Calculated properties

Calculations on PdRuO4 in Cmmm with SevenNet-0 (machine-learned potential) yield a volume per atom of 11.1 Å³ per atom. With PET-OMat-S (machine-learned potential), we obtain for ZnMgSiGeP4 in I-4 a volume per atom of 20.9 Å³ per atom. With r2SCAN+D3(BJ), we obtain for CrS2 in R3m a volume per atom of 16.0 Å³ per atom. Calculations on In3Al5Se8 in Cm with HSE06+D3 yield a volume per atom of 27.0 Å³ per atom. Calculations on PbGe5SSe5 in Pm with r2SCAN yield a volume per atom of 24.4 Å³ per atom. With PBEsol, we obtain for VTi2N3 in P21/m a volume per atom of 9.0 Å³ per atom. Calculations on HgZnBeCdTe4 in I-4 with HSEsol yield a volume per atom of 28.9 Å³ per atom. With PBEsol, we obtain for KRhSe2 in R3m a volume per atom of 22.4 Å³ per atom. Calculations on orthorhombic GaLaO3 with r2SCAN yield a volume per atom of 11.8 Å³ per atom. Experimentally, GaLaO3 (Pnma) has a volume of 11.74 Å³/atom (diffraction). With r2SCAN+rVV10, we obtain for Mo7WCr in Fmm2 a volume per atom of 15.1 Å³ per atom. Calculations on BiTa3K2Cs2O12 in Fmmm with r2SCAN yield a volume per atom of 13.8 Å³ per atom. With r2SCAN, we obtain for CoCu2SiO5 in C2/m a volume per atom of 11.2 Å³ per atom. Calculations on HfCs2Cl4Br2 in C2/m with r2SCAN yield a volume per atom of 33.1 Å³ per atom. With MACE-MPA-0 (machine-learned potential), we obtain for Mg5Sb in Cmmm a volume per atom of 23.3 Å³ per atom. With HSE06+D3, we obtain for TiP2O6F2 in P-3 a volume per atom of 13.0 Å³ per atom. Calculations on NiTi2 in I4/mcm with PBEsol yield a volume per atom of 14.4 Å³ per atom. As measured, NiTi2 (Fd-3m) has a volume of 15.11 Å³/atom (diffraction). With EAM (force field), we obtain for NiPt2Co in P4/mmm a volume per atom of 12.7 Å³ per atom. With SOGGA, we obtain for Al6Ni6Pt2RuCo in Imm2 a volume per atom of 12.1 Å³ per atom. Calculations on Au2BaF12 in P-4m2 with r2SCAN+D3(BJ) yield a volume per atom of 16.9 Å³ per atom. With r2SCAN, we obtain for Al5NiCoTi4 in Pm a volume per atom of 15.3 Å³ per atom. With PBEsol, we obtain for Ti4WRh3 in P4/mmm a volume per atom of 14.7 Å³ per atom. With PBEsol, we obtain for Al4GaIn3N2P6 in Cm a volume per atom of 19.8 Å³ per atom. Calculations on PtPd8Sn2 in Immm with r2SCAN yield a volume per atom of 16.4 Å³ per atom. With LDA, we obtain for BiI2Br in P1 a volume per atom of 37.1 Å³ per atom.